Within r2SCAN+D3(BJ)-ATM, InB2N2P (space group P3m1) is found to have a volume of 12 Å³ per atom.
Within DFT-r2SCAN, BiSr<sub>2</sub>SbO<sub>6</sub> (space group R-3, rhombohedral) (at 2 GPa) is found to have a lowest optical phonon at the zone centre (negative if imaginary) of 67.28 cm⁻¹, a mean electronic relative permittivity of 4.580, a long-wavelength refractive index (mean over directions) of 2.140 and a birefringence (extraordinary less ordinary index) of -0.082.
Within QSGW, BaNaSF (space group P4/nmm, tetragonal) is found to have a calculated smallest direct gap of 5.933 eV.
Within LDA (VWN), CdLaHg<sub>4</sub> (space group P4/mmm, tetragonal) (on the lattice of Mg4LaCd) is found to have a density of states within about 0.2 eV of the Fermi level of 0.497 states/eV per atom.
Ca2Pt3Si (space group R-3m) was studied in DFT-PBEsol, where its elastic constant C33 equals 237.0 GPa, its elastic constant C44 equals 35.60 GPa, its Poisson's ratio (Hill average) equals 0.314, its longitudinal speed of sound in a polycrystal equals 4.450 km/s, its transverse speed of sound in a polycrystal equals 2.317 km/s and its elastic Debye temperature equals 296.8 K.
SnIrTe<sub>4</sub> (space group C2/m, monoclinic) (+1.5% uniaxial strain along [001]) was studied in DFT-HSE06, where its calculated band gap equals 0.0 eV.
CaCuAl (space group P-62m) was studied in PET-OMat-S (machine-learned potential), where its shear modulus (Hill average) equals 29.77 GPa, its Young's modulus (Hill average) equals 75.73 GPa, its elastic constant C11 equals 86.89 GPa, its elastic constant C12 equals 32.59 GPa, its elastic constant C13 equals 43.47 GPa and its elastic constant C33 equals 85.69 GPa.
Au3NbSeS2Te (space group Cm) was studied in HISS, where its bulk modulus equals 34 GPa.
Pd<sub>8</sub>Re (space group I4/mmm, tetragonal) was studied in MACE-MPA-0 (machine-learned potential), where its elastic constant C44 equals 99.15 GPa, its Poisson's ratio (Hill average) equals 0.326, its longitudinal speed of sound in a polycrystal equals 4.731 km/s, its transverse speed of sound in a polycrystal equals 2.404 km/s and its elastic Debye temperature equals 323.6 K.
Within N12, Pd2In3 (space group P-3m1) is found to have a density of states within about 0.2 eV of the Fermi level of 0.305 states/eV per atom.
Within DFT-r2SCAN, VNbCSn (space group P-6m2) is found to have a volume of 15 Å³ per atom.
SiSe<sub>2</sub> (space group I-42d, tetragonal) was studied in DFT-r2SCAN, where its shear modulus (Hill average) equals 17.37 GPa, its Young's modulus (Hill average) equals 42.23 GPa, its elastic constant C11 equals 48.42 GPa, its elastic constant C12 equals -1.23 GPa, its elastic constant C13 equals 23.81 GPa and its elastic constant C33 equals 43.25 GPa.
Ca<sub>5</sub>SSe<sub>4</sub> (space group Immm, orthorhombic) was studied in DFT-HSE06, where its calculated band gap equals 3.0 eV.
Within DFT-r2SCAN, CdLiCsO<sub>2</sub> (space group C2/m, monoclinic) is found to have a formation energy of -1.5 eV per atom.
Pd<sub>3</sub>Sc<sub>2</sub>Mg (space group P4/mmm, tetragonal) (+3.6% uniaxial strain along [110], other dimensions held) was studied in PET-OMat-S (machine-learned potential) (remark: without LO-TO splitting), where its highest zone-center phonon frequency equals 254 cm⁻¹.
ZnAu<sub>2</sub>GeTe<sub>4</sub> (space group I-4, tetragonal) was studied in BEEF-vdW, where its formation energy equals -0.1 eV per atom.
VSiO<sub>2</sub> (space group R-3m, rhombohedral) was studied in DFT-PBEsol, where its lowest optical phonon at the zone centre (negative if imaginary) equals 200.8 cm⁻¹.
Within DFT-HSE06, LaSc<sub>2</sub>Ba (space group P4/mmm, tetragonal) is found to have a calculated band gap of 0.0 eV.
Within r2SCAN+rVV10, CdZnMg<sub>4</sub>S<sub>6</sub> (space group C2/m, monoclinic) is found to have a calculated band gap of 2.1 eV.
Within PET-MAD-S 1.6 (machine-learned potential), SrCa3Ga2 (space group P4mm) is found to have an elastic constant C44 of 18.94 GPa, a Poisson's ratio (Hill average) of 0.211, a longitudinal speed of sound in a polycrystal of 3.973 km/s, a transverse speed of sound in a polycrystal of 2.403 km/s and an elastic Debye temperature of 249.2 K.
ZnHgSeTe (space group R3m, rhombohedral) was studied in DFT-HSE06, where its volume equals 29 Å³ per atom.
TiNbRu2 (space group C2/m) was studied in HISS, where its calculated band gap equals 0.0 eV.
Within MACE-MPA-0 (machine-learned potential), Ta<sub>2</sub>K<sub>3</sub>AsO<sub>9</sub> (space group P-3m1, trigonal) is found to have a formation energy of -2.3 eV per atom.
BiRhSe (space group P2<sub>1</sub>3, cubic) (at 10 GPa) was studied in PET-OMat-S (machine-learned potential), where its volume equals 20 Å³ per atom.
TiSe (space group P-6m2) was studied in DFT-r2SCAN, where its density equals 6.158 g/cm³, its mean distance to the nearest neighbour equals 2.598 Å, its lattice constant a equals 3.419 Å, its lattice constant c equals 3.379 Å and its mean distance from the Se site to its 6 nearest neighbours equals 2.598 Å.
In (space group Cmcm, orthorhombic) was studied in DFT (LDA), where its volume equals 25 Å³ per atom. In experiments on In (I4/mmm), the volume is 26.14 Å³/atom (diffraction).
Within OFR2, GaCu<sub>2</sub>Rh (space group P4/mmm, tetragonal) (+3% uniaxial strain along [110]) is found to have a density of states within about 0.2 eV of the Fermi level of 0.250 states/eV per atom, a mean Fermi velocity of 6.194 10⁵ m/s, an energy relative to the unstrained cell of 8.232 meV/atom and a uniaxial stress, positive in tension of 6.356 GPa.
GaHg<sub>3</sub>Sr (space group I4mm, tetragonal) (+1.5% uniaxial strain along [100]) was studied in DFT-PBEsol, where its volume equals 25 Å³ per atom.
Within DFT-HSE06, wurtzite-stannite CdCu<sub>2</sub>SiSe<sub>4</sub> is found to have a lattice constant a of 8.044 Å, a lattice constant b of 6.865 Å, a lattice constant c of 6.597 Å, a density of 5.319 g/cm³, a mean distance to the nearest neighbour of 2.370 Å and a shortest distance from Se to its first shell of neighbours of 2.289 Å.
Within DFT-PBEsol, BeCaSbH (space group P3m1, trigonal) is found to have a volume of 17 Å³ per atom.
Al<sub>2</sub>NaRbSi<sub>2</sub> (space group P4mm, tetragonal) was studied in BEEF-vdW, where its calculated band gap equals 0.0 eV.
Cd<sub>2</sub>BeTe<sub>3</sub> (space group P3m1, trigonal) (-1.2% biaxial strain in the (0001) plane) was studied in DFT-r2SCAN, where its lattice constant a equals 4.360 Å, its lattice constant c equals 22.19 Å, its density equals 5.605 g/cm³, its mean distance to the nearest neighbour equals 2.635 Å, its shortest distance from Cd to its first shell of neighbours equals 2.778 Å and its longest distance from Cd to its first shell of neighbours equals 2.809 Å.